First-principles data

## Al3YC3 (P63/mmc)
PET-MAD-S 1.6 (machine-learned potential) results
volume: 13 Å³ per atom

## AlB2-type VB2 (P6/mmm), +1.5% uniaxial strain along [0001]
MACE-MPA-0 (machine-learned potential) results
remark: without LO-TO splitting
highest zone-center phonon frequency: 900 cm⁻¹

## Pd2NbTi (P4/mmm)
r2SCAN meta-GGA results
density: 9.360 g/cm³
mean distance to the nearest neighbour: 2.799 Å
lattice constant a: 3.958 Å
lattice constant c: 4.005 Å
mean distance from the Ti site to its 12 nearest neighbours: 2.810 Å

## tetradymite-type Sb2SeTe2 (R-3m), under +2.25% shear between [1-100] and [0001]
DFT-LDA results
remark: without LO-TO splitting
highest zone-center phonon frequency: 181 cm⁻¹
measured: unstrained Sb2SeTe2 (rhombohedral tetradymite-type, R-3m): highest zone-centre phonon = 168 cm⁻¹ (300 K, polarised micro-Raman)

## CdI2-type hafnium disulphide, (0001) biaxial strain, ε = +1.5%
GW (G0W0 from r²SCAN) results
calculated band gap: 2.3 eV
measured: unstrained HfS2 (P-3m1): band gap = 1.9 eV

## Sn4PdCo2 (R-3m), biaxially strained by +2.25% in the (0001) plane, cell otherwise fixed
HSE03 results
density of states within about 0.2 eV of the Fermi level: 0.471 states/eV per atom
energy relative to the unstrained cell: 14.85 meV/atom
mean in-plane stress, positive in tension: 5.288 GPa

## W2TiTa (P2/m)
r2SCAN meta-GGA results
electron-phonon coupling constant λ: 0.644
electrons' mean free path at 300 K: 4.694 nm

## InCdPSe (R3m)
DFT (PBEsol) results
volume: 27 Å³ per atom

## CaBa2SiO5 (P-42m)
DFT (PBEsol) results
mean electronic relative permittivity: 3.593
long-wavelength refractive index (mean over directions): 1.896
birefringence (extraordinary less ordinary index): -0.004

## platinum manganese (Pmma)
AM05+SOC results
density of states within about 0.4 eV of the Fermi level: 0.622 states/eV per atom
largest spin moment on one atom: 3.708 μB
largest orbital moment on one atom, in size: 0.035 μB
measured: MnPt (P4/mmm): ordered moment = 4.3 μB (for Mn, atomically ordered)

## TiZn (Cmmm)
HSE06 hybrid DFT results
calculated band gap: 0.0 eV

## Al2BN2P (Imm2)
DFT (PBEsol) results
mean electron effective mass: 0.32 electron masses